First-principles data

We ran rev-vdW-DF2 on CdCl2-type nickel chloride (R$\bar{3}$m, no. 166) and found that its ΔH$_{f}$ is -0.78 eV atom⁻¹. Measurements on it find a formation enthalpy of -75.5 kcal/mol (298 K).
We ran GLLB-SC on Cs2Sb (Pnma) (on the r2SCAN+rVV10 structure) and found that its calculated minimum direct energy gap is 1.62 eV.
When indium arsenide is calculated with DFT-PBE, the cell volume per atom is 29.6 Å³/atom. As measured, it has a volume of 27.79 Å³/atom (diffraction).
When spinel zinc thiochromite is calculated with revPBE, the ΔH$_{f}$ is -0.74 eV atom⁻¹.
We ran r2SCAN+rVV10 on ZnMoO4 (P-1) and found that its static relative permittivity is 8.3. In the lab, it shows a static permittivity of 8.67 (ceramic, microwave frequency).
When SrSeO4 (P21/c) is calculated with LAK, the calculated E$_{gap}$ is 4.71 eV.
We ran r2SCAN+U, at 300 K with vibrations on helvine (Be$_{3}$Mn$_{4}$Si$_{3}$O$_{12}$S) and found that its cell volume per atom is 12.5 Å³/atom. As measured, it has a volume of 12.14 Å³/atom (diffraction).
We ran DFT-HSE06 on rocksalt lead selenide and found that its cell volume per atom is 29.3 Å³/atom. In experiments on PbSe (Fm-3m), the volume is 28.45 Å³/atom (120 K, diffraction).
When half-Heusler titanium nickel tin is calculated with vdW-DF3-opt2, the compression modulus is 132 GPa. Experimentally, it has a bulk modulus of 124.9 GPa.
When tetragonal lithium tetraborate (I4$_{1}$cd, no. 110) is calculated with BLYP, the compression modulus is 43 GPa.
We ran DFT-r2SCAN on orthorhombic heptachromium tricarbide (Pnma, no. 62) and found that its ΔH$_{f}$ is 0.07 eV atom⁻¹. In the lab, it shows a formation enthalpy of -149.2 kJ/mol (298 K, adiabatic oxygen combustion calorimetry).
When cubic yttrium gallium garnet (Ia$\bar{3}$d, no. 230) is calculated with RPBE, the static relative permittivity is 15.6. When it is measured, the static permittivity is 12.6 (garnet).